Q: What does r2SCAN meta-GGA give for Ti4ZnSiN2 in P-6m2?
A: The bulk elastic modulus is 169 GPa.

Q: What does r2SCAN meta-GGA give for the 193Ir nuclear gamma resonance (NGR) spectrum of double perovskite Sr2YIrO6 in P21/c?
A: The isomer shift (IS) at the Ir site relative to Ir metal is -0.06 mm/s.

Q: What does r2SCAN meta-GGA give for monoclinic Sr2ZnRhO6 in P21/c?
A: The modulus of elasticity in shear is 51.9 GPa, the modulus of elasticity is 139 GPa, the ν is 0.34, the D_calc is 5.96 g/cm3, the hydrostatic bulk modulus is 144 GPa and the universal anisotropy is 0.42.

Q: What does r2SCAN meta-GGA give for the 121Sb Mössbauer spectrum of Ni9PdSb2 in P4/mmm?
A: The Sb isomer shift δ (vs. InSb) is 3.07 mm/s, the Sb quadrupole coupling constant is -0.11 mm/s, the electric field gradient (EFG) Vzz at antimony nuclei is 0.25 ×10²¹ V/m² and the quadrupole asymmetry parameter for antimony is 0.00.

Task: estimate the r2SCAN meta-GGA result for orthorhombic Y2Zn3Sn3 in Pmmm.
Answer: average volume of yttrium atoms by Bader partitioning 16.2 Å^3, average volume of zinc atoms by Bader partitioning 19.7 Å^3 and average volume of tin atoms by Bader partitioning 27.7 Å^3

Task: estimate the r2SCAN meta-GGA result for cubic ZrNi4Al in F-43m.
Answer: zirconium 4d density of states at the Fermi energy per eV per zirconium atom 0.45, nickel 3d density of states at the Fermi energy per eV per nickel atom 0.76 and aluminum 3p density of states at the Fermi energy per eV per aluminum atom 0.57

Task: estimate the r2SCAN+rVV10 result for trigonal TiSe2 in P-3c1.
Answer: cell volume per atom 22.1 Å^3/atom
When TiSe2 (P-3m1) is measured, the volume is 21.80 Å³/atom (diffraction).

Q: What does r2SCAN+U give for trigonal Ba3Fe2InO8 in P-3m1?
A: The largest sphere-integrated spin magnetic moment is 3.43 Bohr magnetons.

Q: What does r2SCAN+rVV10 give for hexagonal Ca6MnP5 in P63/mcm?
A: The E_f is -1.16 eV/atom.

Q: What does r2SCAN+rVV10 give for trigonal Hg(ClO4)2·6H2O in P-3m1?
A: The cell volume per atom is 9.6 Å^3/atom.

Task: estimate the r2SCAN+rVV10 result for triclinic C20H28Cd3N2O20 in P-1.
Answer: shortest H–O distance 0.97 Å, shortest N–H distance 1.02 Å, shortest H–C distance 1.08 Å, shortest C–O distance 1.25 Å, nearest-neighbour C–C distance 1.39 Å and shortest Cd–O distance 2.21 Å

Task: estimate the r2SCAN meta-GGA result for monoclinic La3NiC4 in C2/m.
Answer: E_f -0.31 eV/atom

Task: estimate the r2SCAN with spin–orbit coupling result for orthorhombic RbCuH2 in Fddd.
Answer: valence-band spin splitting 0.00 meV, spin-splitting parameter α of the valence band 0.00 eV Å, conduction-band spin splitting Δc 0.00 meV and k-linear conduction-band spin-splitting coefficient 0.00 eV Å

Q: What does r2SCAN+rVV10 give for cubic La3Pt3Bi4 in I-43d?
A: The shortest Pt–Bi distance is 2.85 Å and the shortest La–Pt distance is 3.11 Å.

Task: estimate the HSE06 hybrid DFT result for cubic K2PrNpO6 in Fm-3m (remark: 4f levels left out).
Answer: computed E_gap 3.20 eV

Task: estimate the r2SCAN meta-GGA result for orthorhombic ordered In0.4Ga0.6 in Fdd2.
Answer: DOS at the Fermi level 0.38 per eV per atom

Q: What does r2SCAN meta-GGA give for CaY2O4 in Pnma?
A: The energy above the convex hull is 60 meV/atom, the atomization energy per atom is 6.72 eV/atom and the D_calc is 4.85 g/cm3.

Q: What does r2SCAN meta-GGA give for hexagonal La3Cu2AgIn3 in P-62m?
A: The Cu NQCC (absolute value) is 30.3 MHz, the highest ν_NQR(Cu) is 15.2 MHz, the electric field gradient (EFG) Vzz at silver nuclei is -2.94 ×10²¹ V/m², the quadrupole asymmetry parameter for silver is 0.00, the electric field gradient (EFG) Vzz at indium nuclei is 7.00 ×10²¹ V/m² and the quadrupole asymmetry parameter for indium is 0.15.

Q: What does r2SCAN+U give for MgCo2V2O8 in C2/m?
A: The bulk elastic modulus is 134 GPa.

Q: What does r2SCAN meta-GGA give for orthorhombic ScNi5In7 in Imm2?
A: The unscreened Drude plasma energy is 2.85 eV, the smallest principal Drude plasma energy ħω_p is 2.52 eV, the ħω of the lowest plasmon is 12.90 eV, the solar-weighted absorptance of an optically thick sample is 42 %, the daylight transmittance of a 10 nm film is 21 % and the width of the hyperbolic region is 0.00 eV.

Task: estimate the HSE06 hybrid DFT result for orthorhombic FrAuUTe3 in Cmcm.
Answer: computed minimum direct energy gap 1.49 eV

Task: estimate the r2SCAN meta-GGA result for hexagonal V4AuInC2 in P-6m2.
Answer: average volume of vanadium atoms by Bader partitioning 9.5 Å^3, average volume of gold atoms by Bader partitioning 21.0 Å^3, average volume of indium atoms by Bader partitioning 21.2 Å^3 and average volume of carbon atoms by Bader partitioning 10.9 Å^3

Q: What does r2SCAN+U give for orthorhombic Ba2Mn2O5 in Pbam?
A: The net spin moment is 0.00 μ_B/atom.

Q: What does r2SCAN meta-GGA give for Tb4RhIn in F-43m?
A: The average volume of terbium atoms by Bader partitioning is 23.1 Å^3, the average volume of rhodium atoms by Bader partitioning is 31.6 Å^3 and the average volume of indium atoms by Bader partitioning is 34.4 Å^3.

Task: estimate the r2SCAN meta-GGA result for orthorhombic Ca2Pd2Sn in Fdd2.
Answer: average volume of calcium atoms by Bader partitioning 14.9 Å^3, average volume of palladium atoms by Bader partitioning 27.6 Å^3 and average volume of tin atoms by Bader partitioning 31.0 Å^3

Q: What does r2SCAN+rVV10 give for monoclinic C2H3KN4O4 in P21/c?
A: The N 2p PDOS per atom integrated over occupied states is 3.0, the occupied N 2p band centre relative to the VBM is -5.30 eV, the H 1s PDOS per atom integrated over occupied states is 0.5 and the occupied H 1s band centre relative to the VBM is -7.26 eV.

Q: What does r2SCAN meta-GGA give for monoclinic Lu5As2O10Cl in C2/m?
A: The Lu 5d PDOS per atom integrated over occupied states is 1.2, the occupied Lu 5d band centre relative to the VBM is -3.51 eV, the Lu 4f PDOS per atom integrated over occupied states is 14, the occupied Lu 4f band centre relative to the VBM is -2.71 eV, the As 4s PDOS per atom integrated over occupied states is 1.3 and the occupied As 4s band centre relative to the VBM is -7.09 eV.

Task: estimate the r2SCAN meta-GGA result for hexagonal Hf6GeBi2 in P-62m.
Answer: DOS at the Fermi level 0.37 per eV per atom

Task: estimate the r2SCAN+U result for monoclinic Ca2ScWO6 in P21/c.
Answer: shortest W–O distance 1.92 Å, shortest Sc–O distance 2.08 Å and shortest Ca–O distance 2.31 Å

Task: estimate the r2SCAN+rVV10 result for monoclinic ordered SnSe0.5S0.5 in P21/m.
Answer: average Bader charge of Sn 0.94 e, average Bader charge of Se -0.88 e and average Bader charge of S -1.01 e

Task: estimate the HSE06 hybrid DFT result for LaScS3 in Pnma.
Answer: computed E_gap 0.98 eV

Task: estimate the r2SCAN+rVV10 result for rhombohedral Rb4ScNp3S8 in R-3m.
Answer: basal-plane hole effective mass 0.88 m₀ and hole eff. mass (c direction) 15 m₀